Calculated properties

Q: What does SevenNet-l3i5 (machine-learned potential) give for CuGaS2 (copper gallium sulfide) (P6_3/mmc) (remark: without LO-TO splitting)?
A: The highest phonon wavenumber at q = 0 (without LO–TO splitting) is 431 1/cm.
When CuGaS2 (chalcopyrite, I-42d) is measured, the highest zone-centre phonon is 372 cm⁻¹ (Raman spectroscopy).

Q: What does PBE give for TiVO4 (I-4m2) ([110]–[001] shear strain: +4.5%)?
A: The mean nearest-neighbour (NN) spacing is 1.906 Å, the min. Ti–1NN distance is 1.925 Å and the maximum distance from Ti to its first-shell neighbors is 2.024 Å.

Task: estimate the LDA result for Ge2N2O (Cmc2_1) (ε_biax = -3.6% in the (100) plane).
Answer: average electron effective mass 0.33 mₑ

Q: What does PBE+U give for Ca3ScCoO6 (R-3c)?
A: The largest local spin magnetic moment μ_spin is 0.000 μB.

Task: estimate the MACE-MPA-0 (machine-learned potential) result for MgCdPb2O4 (Pm).
Answer: Hill-averaged shear modulus GH 8.81 GPa, Hill Young's modulus EH 23.90 GPa, νH 0.357, longitudinal wave speed cL in a polycrystal 2.477 km/s, isotropic aggregate VS 1.168 km/s and elastic Debye temperature θD 144.7 K

Task: estimate the rev-vdW-DF2 result for SrPbF4 (P4/nmm) (at the lattice parameters of BaPbF4).
Answer: average electron effective mass 0.69 mₑ

Q: What does PBEsol give for ordered In0.25Al0.75N (Cm) (uniaxially strained by -1.5% along [010])?
A: The ΔE vs. the undeformed cell is 2.251 meV/atom and the axial stress under uniaxial loading (tensile positive) is -4.059 GPa.

Q: What does PBEsol give for Li2Pt7Pd7 (C2) (ε_biax = +0.5% in the (001) plane)?
A: The maximum distance from Pd to its first-shell neighbors is 2.748 Å and the perpendicular strain ε⊥ along the (001) normal is -0.407 %.